Computed values

compound	symmetry	system	expt.	theory	remark	highest Γ-point phonon frequency [cm-1]
NaAlMo2O8	P2, #3	with the lattice vectors of AgAlMo2O8	-	GGA-PBE	without LO-TO splitting	861
GeSc2S2Te2	I-4m2, #119	-	-	PET-OMat-S (machine-learned potential)	without LO-TO splitting	260
galena (PbS)	Fm-3m, #225	-	highest zone-centre phonon = 65 cm⁻¹ (at 300 K)	rSCAN	without LO-TO splitting	44
cubic Mg2Sn	-	under 0.5 GPa	Mg2Sn (antifluorite, Fm-3m) at ambient pressure: highest zone-centre phonon = 221 cm⁻¹ (ceramic, 300 K, Raman spectroscopy)	GGA-PBE	without LO-TO splitting	234
SrTiO3	Imma, #74	with the lattice vectors of SrSnO3	unstrained SrTiO3 (cubic perovskite, Pm-3m): highest zone-centre phonon = 546 cm⁻¹ (earlier experimental reports)	GGA-PBEsol	without LO-TO splitting	687
In5P3As2	R3m, #160	-	-	GFN1-xTB (tight binding)	without LO-TO splitting	345
CdI2-type MgI2	-	+1.6% biaxial (0001) strain at constant perpendicular cell length	-	rVV10	without LO-TO splitting	239
AlSb	F-43m, #216	(001) biaxial strain, ε = +1.5%	unstrained AlSb (F-43m): highest zone-centre phonon = 319 cm⁻¹ (infrared reststrahlen reflectivity)	LDA	without LO-TO splitting	312
Ba2BiNbO6	P4/mmm	-	-	SevenNet-0 (machine-learned potential)	without LO-TO splitting	661
Cr2PAs	P-6m2	-	-	GGA-PBE	without LO-TO splitting	325
SrPtSb	P-6m2, #187	(0001) biaxial strain, ε = -0.75%	-	GGA-PBE	without LO-TO splitting	190
WTeO6	Pmm2	-	-	PET-MAD-S 1.6 (machine-learned potential)	without LO-TO splitting	955
pyrite-type MgO2	-	-	-	LDA	without LO-TO splitting	929
Fe3Co2Pd2	R3m, #160	-	-	SevenNet-0 (machine-learned potential)	without LO-TO splitting	313
ZrCl4	P2/c, #13	-	-	PBE+D3(BJ)	without LO-TO splitting	396
CuPt-ordered Ga2PAs	R3m	-	-	PET-OMAD-S+D3(BJ) (machine-learned potential)	without LO-TO splitting	359
cubic ZrO2	Fm-3m	at 12 GPa	ZrO2 (monoclinic, P21/c) at ambient pressure: highest zone-centre phonon = 753 cm⁻¹ (powder, Raman spectroscopy)	GGA-PBEsol	without LO-TO splitting	609
B2 NiAl	Pm-3m	+2% uniaxial strain along [111]	-	r²SCAN	without LO-TO splitting	315
nickeline (NiAs)	-	(10-10) biaxial strain, ε = -1%	-	GGA-PBE	without LO-TO splitting	297
A15 Cr3Si	-	-	-	GGA-PBEsol	without LO-TO splitting	426
HfZrTi2O8	Pmm2, #25	uniaxial strain ε = +2.4% along [001]	-	MACE-MPA-0+D3(BJ) (machine-learned potential)	without LO-TO splitting	643
LiAgIn2Se4	I-4, #82	-	-	PBE+D3	without LO-TO splitting	354
InGa3Se2S2	P3m1	-	-	PBE+D3(BJ)	without LO-TO splitting	320
In3Ga2AlP6	Cm, #8	-	-	PET-OMAD-S (machine-learned potential)	without LO-TO splitting	407
InLiO	P4/mmm, #123	-	-	SevenNet-l3i5 (machine-learned potential)	without LO-TO splitting	395
NiSi2	Fm-3m, #225	(001) biaxial strain, ε = -1.5%	-	LDA	without LO-TO splitting	355
L10 NiCu	P4/mmm	-	-	LDA	without LO-TO splitting	300
Pb2CuCdO4	P4/mmm	-	-	MACE-MPA-0 (machine-learned potential)	without LO-TO splitting	591
Ruddlesden–Popper Li2SrTa2O7	I4/mmm, #139	(001) biaxial strain, ε = +2.4%	-	GGA-PBE	without LO-TO splitting	778
Ga8Te2Se3S3	P3m1, #156	-	-	MACE-MPA-0+D3(BJ) (machine-learned potential)	without LO-TO splitting	310
CeYCo6B4	P6/mmm	-	-	PET-OMat-S (machine-learned potential)	without LO-TO splitting	666
RbNaHI	P4mm	+2% uniaxial strain along [001]	-	GGA-PBE	without LO-TO splitting	735